Computed values

1. TaNbS5 (Imma, orthorhombic), at 1 GPa: DFT (PBE) volume 24.6 Å³ per atom
2. NaLiMn2Te4 (Pm, monoclinic): hybrid DFT (HSE06) largest spin moment on one atom 4.429 μB
3. MgIn2As2 (R-3m, rhombohedral): PET-MAD-S 1.6 (machine-learned potential) (remark: without LO-TO splitting) top optical phonon 226 cm⁻¹
4. CoNiAl (I4mm, tetragonal): SevenNet-l3i5 (machine-learned potential) (remark: doubtful: it relaxed to a cell whose proportions differ from the given one's by over 8%) energy of formation -0.37 eV per atom
5. La2TiBiO6 (P4/mmm, tetragonal): DFT (r2SCAN) (remark: doubtful: it includes the strain energy of another functional's geometry) energy of formation -2.57 eV per atom
6. SrFe2P4O14 (P-1), spins alternating (001) planes: DFT (PBEsol) lattice constant a 4.817 Å, lattice constant b 7.138 Å, lattice constant c 7.854 Å, density 3.526 g/cm³, mean distance to the nearest neighbour 1.617 Å [experiment: SrFe2P4O14 (P-1): a = 4.795, b = 7.108, c = 7.83 Å (diffraction, on the paper's own axes)]
7. Ca3ZnO4 (Pm-3m): SevenNet-l3i5 (machine-learned potential) energy of formation -2.49 eV per atom
8. Sn5Si3 (P3m1, trigonal): GFN1-xTB (tight binding) bulk modulus 47 GPa
9. ScGaIn2N4 (P-42m, tetragonal): DFT (PBEsol) density 5.910 g/cm³, mean distance to the nearest neighbour 2.034 Å, lattice constant a 4.858 Å, lattice constant c 4.766 Å, mean distance from the In site to its 4 nearest neighbours 2.154 Å
10. C5SiN8 (R-3m, rhombohedral): MACE-MPA-0+D3(BJ) (machine-learned potential) (remark: without LO-TO splitting) top optical phonon 1289 cm⁻¹
11. W2AgPt (Pmm2): DFT (r2SCAN) volume 15.7 Å³ per atom
12. Ag2MgC2O6 (R-3): hybrid DFT (HSE06) calculated band gap 3.23 eV
13. AgBiCl4 (C2/m, monoclinic): optB88-vdW lowest optical phonon at the zone centre (negative if imaginary) 21.98 cm⁻¹
14. WS2, sheet: revPBE mean in-plane Young's modulus of the sheet 134.8 N/m
15. GeSb2Te4, free-standing 2D crystal: DFT (PBE) calculated band gap 0.80 eV
16. SiGeC14 (Imm2), -0.75% biaxial strain in the (100) plane: GFN1-xTB (tight binding) volume 7.0 Å³ per atom
17. AuCu3As2 (P-4m2, tetragonal): MACE-MPA-0 (machine-learned potential) bulk modulus 104 GPa
18. CaZn3O4 (Amm2, orthorhombic): MACE-MPA-0 (machine-learned potential) lowest optical phonon at the zone centre (negative if imaginary) 50.87 cm⁻¹
19. ZrTaSe2Te2 (P2/m, monoclinic): DFT (PBE) calculated band gap 0.00 eV
20. Ga2B3N3P2 (Cm), at 5 GPa: GLLB-SC mean electron mass 0.44 electron masses
21. γ-MgH2 (Pbcn, orthorhombic), +2% biaxial strain in the (001) plane, other dimensions held: hybrid DFT (HSE06) calculated band gap 4.81 eV
22. TaNbP2 (Pmm2, orthorhombic): DFT (PBE) energy of formation -0.97 eV per atom
23. GeNb3C3Sn (Pmm2, orthorhombic): DFT (PBEsol) density of states within about 0.2 eV of the Fermi level 0.378 states/eV per atom
24. TiW2MoS8 (P3m1), +3% uniaxial strain along [11-20], other dimensions held: revTPSS (remark: doubtful) density of states within about 0.4 eV of the Fermi level 0.134 states/eV per atom
25. rock salt SnTe: DFT (PBE) shear modulus (Hill average) 26.73 GPa, Young's modulus (Hill average) 66.32 GPa, elastic constant C11 118.7 GPa, elastic constant C12 4.63 GPa, elastic constant C44 15.21 GPa, Poisson's ratio (Hill average) 0.241 [experiment: shear modulus = 19.7 GPa (ultrasonic pulse echo), Young's modulus = 51.2 GPa (ultrasonic pulse echo), C11 = 109.3 GPa (cubic, 293 K), C12 = 2.1 GPa (298 K), C44 = 11.72 GPa (298 K), Poisson's ratio = 0.3 (ultrasonic pulse echo)]
26. Li2CoMn3O8 (R3m), -0.5% biaxial strain in the (0001) plane: PBEsol+U net moment 0.43 μB per atom
27. MnPtNi2 (Pmmm, orthorhombic): DFT (PBE) density of states within about 0.2 eV of the Fermi level 1.199 states/eV per atom, mean Fermi velocity 2.334 10⁵ m/s, spin polarisation near the Fermi level -18.93 %, largest spin moment on one atom 3.506 μB
28. Hg2BiCl (R3m): DFT (PBE) volume 38.2 Å³ per atom
29. Ge2Y2Te5 (P-3m1, trigonal), +3% biaxial strain in the (0001) plane: rev-vdW-DF2 lattice constant a 4.425 Å, lattice constant c 17.01 Å, density 5.534 g/cm³, mean distance to the nearest neighbour 3.020 Å, shortest distance from Ge to its first shell of neighbours 3.032 Å, longest distance from Ge to its first shell of neighbours 3.068 Å
30. BiAs5Se2Te7, free-standing 2D crystal, on the lattice of BiSb5Se2Te7: hybrid DFT (HSE06) calculated band gap 0.73 eV
31. WMo3S5Se3 (Pm, monoclinic), +2% uniaxial strain along [010]: PET-OMat-S+D3(BJ) (machine-learned potential) energy relative to the unstrained cell 4.058 meV/atom, uniaxial stress, positive in tension 3.441 GPa
32. Ga2AlAs3 (Imm2, orthorhombic), +0.8% biaxial strain in the (001) plane: GFN1-xTB (tight binding) volume 23.4 Å³ per atom